Computed values

TaTiRu4Rh2 (P4/mmm)
functional: LAK
density of states within about 0.2 eV of the Fermi level: 0.994 states/eV per atom

D022 VAl3 (I4/mmm), uniaxial strain ε = -0.8% along [100]
functional: r²SCAN
calculated band gap: 0.00 eV

ordered Ba0.5Sr0.5F (R-3m), biaxially strained by -1.5% in the (0001) plane
functional: PET-MAD-S 1.6 (machine-learned potential)
volume: 27.8 Å³ per atom

BaO2 (Cmcm)
functional: PET-OMat-S (machine-learned potential)
remark: doubtful: it relaxed to a cell whose proportions differ from the given one's by over 8%; without LO-TO splitting
top optical phonon: 850 cm⁻¹
observed: BaO2 (I4/mmm): highest zone-centre phonon 843 cm⁻¹ (powder, Raman)

Cs3RbAu2P2 (Pm)
functional: PBEsol
mean electron mass: 0.38 electron masses

ordered Mo0.5W0.5C (P63/mmc)
functional: r²SCAN
density: 12.08 g/cm³
mean distance to the nearest neighbour: 2.196 Å
lattice constant a: 2.913 Å
lattice constant c: 11.36 Å
mean distance from the W site to its 6 nearest neighbours: 2.212 Å
observed: a = 2.907, c = 11.372 Å (hexagonal P6_3/mmc, ceramic, X-ray diffraction)

Ca2RuNiGe2 (P-4m2)
functional: PET-OMat-S (machine-learned potential)
remark: without LO-TO splitting
top optical phonon: 251 cm⁻¹

GaNbO4 (F-43m)
functional: PBEsol
bulk modulus: 91 GPa

CsRbLi2SnSe4 (P2)
functional: PBEsol
static permittivity: 10.2

Mo2N (P-31m)
functional: r²SCAN
resistivity from phonons at 300 K (in the basal plane): 54.04 μΩ cm
resistivity from phonons at 300 K (along c): 61.36 μΩ cm
electron-phonon coupling constant λ: 1.116
electrons' mean free path at 300 K: 2.056 nm

CdSnO3 (R3c)
functional: SCAN
calculated smallest direct gap: 1.361 eV
observed: CdSnO3 (Pnma): optical gap 3.0 eV (at an unstated temperature)

PtSSe (C2/m), biaxially strained by +1.2% in the (100) plane
functional: rVV10
energy relative to the unstrained cell: 3.307 meV/atom
mean in-plane stress, positive in tension: 1.980 GPa

In5NP3As (Imm2), -1% uniaxial strain along [100]
functional: PBEsol
remark: without LO-TO splitting
top optical phonon: 395 cm⁻¹

CsAlTe2 (I4/mcm)
functional: TPSS
volume: 38.2 Å³ per atom

wurtzite ZnTe
functional: LDA
volume: 26.7 Å³ per atom
observed: volume 27.59 Å³/atom (diffraction)

Cu2CdHfS2Se2 (Fmm2)
functional: HSE06
calculated smallest direct gap: 2.233 eV

FeSi2 (P4/mmm)
functional: rVV10
density of states within about 0.2 eV of the Fermi level: 0.436 states/eV per atom
mean Fermi velocity: 2.301 10⁵ m/s

MgGa2Se4 (Fd-3m)
functional: PBEsol
lowest optical phonon at the zone centre (negative if imaginary): 50.56 cm⁻¹
birefringence (extraordinary less ordinary index): 0.000
observed: MgGa2Se4 (I-4): size of the birefringence 0.048 (at 546 nm, polarizing microscope with Berek compensator)

HfZrZnIn (I4/mmm), at 10 GPa
functional: rMS-RPBEl
density of states within about 0.2 eV of the Fermi level: 0.766 states/eV per atom

BaCu2SiSe2Te2 (C2)
functional: r2SCAN+rVV10
calculated band gap: 1.08 eV

hexagonal Co2Ge
functional: PBEsol
density: 9.506 g/cm³
mean distance to the nearest neighbour: 2.341 Å
lattice constant a: 3.947 Å
lattice constant c: 4.932 Å
mean distance from the Co site to its first shell of neighbours: 2.534 Å
observed: density 8.91 g/cm³ (hexagonal, theoretical), a = 3.93, c = 5 Å (NiAs type, composition may deviate from nominal)

YAsO3 (R3m)
functional: PBEsol
transverse speed of sound in a polycrystal: 2.280 km/s
elastic Debye temperature: 296.6 K

titanite-type CaGe2O5 (C2/c)
functional: r2SCAN+rVV10
energy of formation: -2.35 eV per atom

LiCdP (P63mc)
functional: optPBE-vdW
hole mass (harmonic mean over directions): 0.114 m_e